Q: What does hybrid DFT (HSE06) give for PbCoRuO$_{6}$ in No. 149?
A: The largest single-site spin moment (m$_{max}$) is 1.222 Bohr magnetons.

Task: estimate the SCAN result for MgMnF6 in P312.
Answer: largest single-site spin moment (m$_{max}$) 2.693 Bohr magnetons

Task: estimate the PBEsol+SOC result for NiO in No. 166 (under uniaxial strain of +1.5% in the [1$\bar{1}$00] direction, other dimensions fixed).
Answer: largest single-site spin moment (m$_{max}$) 1.271 Bohr magnetons and largest magnitude of the atomic orbital moment μ$_{L}$ 0.125 Bohr magnetons
Experiment gives unstrained NiO (NaCl type, rhombohedrally distorted, R-3m) an ordered moment of 1.8 μB (for Ni).

Q: What does DFT (PBEsol) give for MnMg$_{6}$O$_{8}$ in No. 225?
A: The largest single-site spin moment (m$_{max}$) is 2.465 Bohr magnetons.

Task: estimate the DFT (r2SCAN) result for MoNiO$_{4}$ in No. 63 (up-down-up-down spin configuration).
Answer: largest single-site spin moment (m$_{max}$) 1.634 Bohr magnetons and energy relative to the FM-initialized state -10.49 meV per Ni atom
In the lab, MoNiO4 (C2/m) shows an ordered moment of 1.62 μB (for Ni, 1.5 K, neutron powder diffraction).

Q: What does r2SCAN+SOC give for TiMoZrHfO$_{8}$ in No. 16 (uniaxial strain ε = -0.8% along [010])?
A: The largest single-site spin moment (m$_{max}$) is 1.623 Bohr magnetons and the largest magnitude of the atomic orbital moment μ$_{L}$ is 0.065 Bohr magnetons.

Task: estimate the HSE12s result for SnVW$_{2}$S$_{8}$ in No. 44 (under biaxial strain of -2.25% in the (010) plane).
Answer: largest single-site spin moment (m$_{max}$) 1.626 Bohr magnetons

Task: estimate the SCAN+rVV10 result for β-oxygen (O).
Answer: largest single-site spin moment (m$_{max}$) 0.832 Bohr magnetons

Q: What does hybrid DFT (HSE06) give for CrCs$_{2}$OBr$_{5}$ in No. 107?
A: The largest single-site spin moment (m$_{max}$) is 1.751 Bohr magnetons.

Q: What does hybrid DFT (HSE06) give for TiFeNiZn in F-43m (on the lattice of TiFeNiAl)?
A: The largest single-site spin moment (m$_{max}$) is 0.007 Bohr magnetons.

Task: estimate the r2SCAN+rVV10 result for C$_{14}$H$_{12}$CoN$_{2}$O$_{10}$ in No. 2 (at 4 GPa) (remark: doubtful).
Answer: largest single-site spin moment (m$_{max}$) 2.665 Bohr magnetons

Q: What does BLYP give for FeRb$_{3}$H$_{6}$ in No. 225?
A: The largest single-site spin moment (m$_{max}$) is 1.106 Bohr magnetons.

Q: What does LAK give for CaMnSb2 in P4/nmm?
A: The largest single-site spin moment (m$_{max}$) is 4.115 Bohr magnetons.

Q: What does TASK give for V2MoSe6 in P-6m2?
A: The largest single-site spin moment (m$_{max}$) is 1.306 Bohr magnetons.

Q: What does DFT (PBEsol) give for TiAl$_{2}$MnO$_{6}$ in No. 146 (under biaxial strain of +0.5% in the (0001) plane) (remark: not the ground state)?
A: The largest single-site spin moment (m$_{max}$) is 4.044 Bohr magnetons, the strain energy E$_{s}$ is 0.680 meV/atom and the average of the two in-plane principal stresses (tension taken as positive) is 2.286 GPa.

Task: estimate the PBE0 result for CuSiO3 in Pmma (-0.8% biaxial strain in the (001) plane) (remark: not the ground state).
Answer: largest single-site spin moment (m$_{max}$) 0.752 Bohr magnetons

Q: What does hybrid DFT (HSE06) give for Hf$_{2}$Pr$_{2}$O$_{5}$S$_{2}$ in No. 139 (using the Pr$_{2}$Ti$_{2}$O$_{5}$S$_{2}$ cell parameters)?
A: The largest single-site spin moment (m$_{max}$) is 1.897 Bohr magnetons.

Task: estimate the r2SCAN-L result for H$_{4}$CrNBr$_{3}$ in No. 173.
Answer: largest single-site spin moment (m$_{max}$) 3.721 Bohr magnetons

Task: estimate the DFT (r2SCAN) result for CrRbI$_{3}$ in No. 12 (moments aligned ferromagnetically).
Answer: largest single-site spin moment (m$_{max}$) 3.791 Bohr magnetons

Task: estimate the DFT (r2SCAN) result for HfMnCoSn in F-43m (on the lattice of TiMnCoSn) (remark: doubtful: the run may have ended in a false, metastable or unconverged electronic or spin state).
Answer: largest single-site spin moment (m$_{max}$) 2.801 Bohr magnetons

Q: What does HSE12 give for NiLuO$_{3}$ in No. 62 (+2.25% shear, axes [010] and [100])?
A: The largest single-site spin moment (m$_{max}$) is 1.113 Bohr magnetons.
Measurements on NiLuO3 (Pnma) find an ordered moment of 1.4 μB (for Ni, the larger of two Ni sites' moments, at 2 K, by neutron diffraction, on a powder).

Q: What does hybrid DFT (HSE06) give for MnAuCsTe$_{2}$ in No. 67 (parallel (FM) spin order)?
A: The largest single-site spin moment (m$_{max}$) is 4.454 Bohr magnetons.

Q: What does rVV10 give for C$_{10}$H$_{12}$Br$_{2}$CuN$_{4}$O$_{2}$ in No. 2?
A: The largest single-site spin moment (m$_{max}$) is 0.484 Bohr magnetons.

Q: What does hybrid DFT (HSE06) give for BaFePtO6 in P-31c (spins alternating (0001) planes)?
A: The largest single-site spin moment (m$_{max}$) is 2.814 Bohr magnetons.

Q: What does DFT (r2SCAN) give for Cr$_{2}$OSBr$_{2}$ in No. 59 (at 1 GPa)?
A: The largest single-site spin moment (m$_{max}$) is 2.747 Bohr magnetons.

Q: What does hybrid DFT (HSE06) give for MoGeO4 in I41md?
A: The largest single-site spin moment (m$_{max}$) is 1.776 Bohr magnetons.

Q: What does DFT (r2SCAN) give for CuEuSF in No. 129 (uniaxial strain ε = +1% along [001])?
A: The largest single-site spin moment (m$_{max}$) is 6.564 Bohr magnetons, the strain energy E$_{s}$ is 0.292 meV/atom and the uniaxial stress (tension positive) is 0.735 GPa.

Task: estimate the DFT (PBEsol) result for MnZnNa$_{2}$Cl$_{6}$ in No. 146 (using the Na$_{2}$CdMnCl$_{6}$ cell parameters).
Answer: largest single-site spin moment (m$_{max}$) 4.418 Bohr magnetons, MCA energy (positive for easy-axis anisotropy) -0.001 meV/atom, MAE density (easy axis if positive) -0.004 MJ/m³ and μ$_{orb}$ of the most magnetic element 0.003 Bohr magnetons

Q: What does hybrid DFT (HSE06) give for FeYKCl$_{6}$ in No. 149?
A: The largest single-site spin moment (m$_{max}$) is 3.665 Bohr magnetons.

Q: What does TM give for full-Heusler SnMnCu$_{2}$ (up-up-down-down antiferromagnetic order)?
A: The largest single-site spin moment (m$_{max}$) is 3.576 Bohr magnetons.
In experiments on SnMnCu2 (Heusler, Fm-3m), the ordered moment is 4.1 μB (for Mn).

Q: What does hybrid DFT (HSE06) give for FeSc$_{3}$S$_{6}$ in No. 148 (alternating spin-up and spin-down (0001) planes)?
A: The largest single-site spin moment (m$_{max}$) is 2.341 Bohr magnetons.

Task: estimate the DFT (PBEsol) result for MnCd$_{4}$S$_{4}$Se in No. 82 (alternating spin-up and spin-down (101) planes).
Answer: largest single-site spin moment (m$_{max}$) 4.063 Bohr magnetons and energy relative to the FM-initialized state -2.63 meV per Mn atom